DFT results

PbPtS in P213 by r2SCAN → mass per unit volume 11.70 g/cc, E_coh 4.28 eV per atom
GaMoTc2 in Fm-3m, spin-orbit: if heavy by r²SCAN with the coupling to phonons → r2SCAN electronic specific heat coefficient γ, including any spin-orbit correction 9.28 mJ/(mol K²)
Pb3Hf2S7 in Pnma by r²SCAN+rVV10 → net magnetization 0.00 Bohr magnetons per atom
Al6Pd2Pt in P4/mmm by r2SCAN → E_f -0.72 eV per atom
IrSSi in P21/c by HSE06 → net magnetization 0.00 Bohr magnetons per atom
Ba3V2Se8 in I-43d, temperature: 300 by r2SCAN → r2SCAN-BTE phonon thermal conductivity at 300 K, maximised over all directions 0.36 W m⁻¹ K⁻¹, κL (avg., isotopically pure, 300 K, r2SCAN-BTE) 0.38 W m⁻¹ K⁻¹, Γ_4ph/Γ_total of heat-carrying phonons at 300 K (r2SCAN, BTE) 10.7 %, phonon mean free path at 50% cumulative lattice thermal conductivity at 300 K (BTE, r2SCAN) 16.7 nm, r2SCAN-BTE κl ∥ a at 300 K 0.36 W m⁻¹ K⁻¹, κL along b at 300 K (r2SCAN, phonon BTE) 0.36 W m⁻¹ K⁻¹
La3Se7ZnZr in P63 by r2SCAN → G 23 GPa, elastic modulus 58 GPa
Co4MnY in P63mc by r2SCAN → mass per unit volume 7.51 g/cc, formation energy ΔEcp relative to the most competing phases 37 meV atom⁻¹, E_coh 4.47 eV per atom, N(EF) 0.74 per eV per atom
Fe2Na3O12P3Sr in C2/c by r²SCAN+U, with HSE06's ε∞ → ω_max(Γ) with LO–TO splitting 1179 1/cm, Pekar factor 1/ε∞ − 1/ε_0 0.258
AsGa3Se3 in R3m, (02-21) surface plane by r²SCAN+rVV10 → surface energy γ 0.68 J m⁻²
strontium nickelate in C2/c, (110) surface plane, treated as non-magnetic by r²SCAN+rVV10 → VBM depth below vacuum 4.76 eV
HgNiO2 in R-3m, temperature: 300, grain: 50 by Boltzmann equation in r²SCAN+U → mean relative phonon linewidth at 300 K (BTE, r2SCAN+U) 1.40 %, wave-like tunneling fraction of the lattice thermal conductivity at 300 K from the Boltzmann transport equation with r2SCAN+U 1.00 %
delafossite CuFeO2 in R-3m, temperature: 300 by Boltzmann equation in r²SCAN+U (remark: without scattering by spins) → κl,avg (300 K, phonon BTE, r2SCAN+U) 22.17 W m⁻¹ K⁻¹, lattice thermal conductivity along the least conductive direction at 300 K (r2SCAN+U) 16.52 W m⁻¹ K⁻¹, lattice thermal conductivity anisotropy κ_max/κ_min at 300 K (r2SCAN+U) 2; vs experimental value: thermal conductivity = 6 W/(m K) (304 K)
Ga12N14O2Zn5 in Pm by HSE06 → calculated electronic band gap 1.90 eV
Ir7Pr23Tl4 in P63mc by r2SCAN → mass per unit volume 8.87 g/cc, formation energy ΔEcp relative to the most competing phases 5 meV atom⁻¹, N(EF) 0.86 per eV per atom
AsGeLiMgMn2 in P4mm by PBEsol → net magnetization 0.00 Bohr magnetons per atom
Sc3C4 in P4/mnc by r2SCAN → mass per unit volume 3.59 g/cc, formation energy ΔEcp relative to the most competing phases -8 meV atom⁻¹, E_coh 6.63 eV per atom, N(EF) 0.19 per eV per atom
GaAl3As4 in P-43m by HSE06 → cell volume per atom 22.9 Å³/atom
Zr3ON3 in I-43m by r2SCAN → bulk modulus K 147 GPa
ZnAl2SnN4 in I-4, temperature: 300, grain: 20, mass of: Al, mass: 69.7 by Boltzmann equation in the hybrid HSE06, with Al's mass set to 69.7 → average lattice thermal conductivity at 300 K for a grain size of 20 nm (BTE, HSE06, atomic mass of one element changed) 8.57 W m⁻¹ K⁻¹
CuHg3O4 in C2/c by r²SCAN+U → E_f -0.52 eV per atom
LiNbCoIn in F-43m by r2SCAN → cell volume per atom 14.4 Å³/atom
molybdenum dioxide in P63/mmc, temperature: 300 by Boltzmann equation in r²SCAN+rVV10 → r²SCAN+rVV10 κl,avg at T = 300 K 137.7 W m⁻¹ K⁻¹, lowest directional κL at 300 K (r2SCAN, phonon BTE) 3.05 W m⁻¹ K⁻¹, highest-to-lowest directional ratio of lattice thermal conductivity κl at 300 K obtained by solving the BTE with r2SCAN force constants 67.30, mean fractional phonon linewidth at T = 300 K from r²SCAN Boltzmann transport calculations 0.40 %, Wigner coherence term as a fraction of the total lattice thermal conductivity at 300 K (r2SCAN, Boltzmann transport) 0.00 %
brannerite-type cadmium metavanadate by r²SCANh → calculated Eg (direct) 3.55 eV, mass per unit volume 4.82 g/cc, formation energy ΔEcp relative to the most competing phases 5 meV atom⁻¹; vs experimental value: density = 4280 kg/m³
ThNi2Si2 in I4/mmm by r2SCAN → cell volume per atom 15.8 Å³/atom; vs experimental value: volume = 15.87 Å³/atom (diffraction)
CdCsDySe3 in Cmcm by r²SCAN+rVV10 → mass per unit volume 5.77 g/cc, formation energy ΔEcp relative to the most competing phases -8 meV atom⁻¹; vs experimental value: density = 5.755 g/cm³ (orthorhombic, 153 K, X-ray density)
Be2Si2As3P in C2 by r²SCAN's bands fitted to HSE06's (with spin-orbit coupling) → electronic band gap used (HSE06 hybrid functional, spin-orbit effects included) 1.53 eV
TlAlSiO4 in Pnma by r2SCAN → cell volume per atom 15.1 Å³/atom; vs experimental value: TlAlSiO4 (P21/c): volume = 15.04 Å³/atom (diffraction)
Cl2S4Sc5 in R-3m by r2SCAN → calculated electronic band gap 0.00 eV
Sb6Te13 in P-3m1 by rev-vdW-DF2 → mass per unit volume 6.34 g/cc, formation energy ΔEcp relative to the most competing phases 40 meV atom⁻¹, N(EF) 0.23 per eV per atom
HfNOSe2Ta in P21 by r²SCAN+rVV10 → bulk modulus K 158 GPa
CaCuRh3Zn in P-6m2 by r2SCAN → G 49 GPa, elastic modulus 132 GPa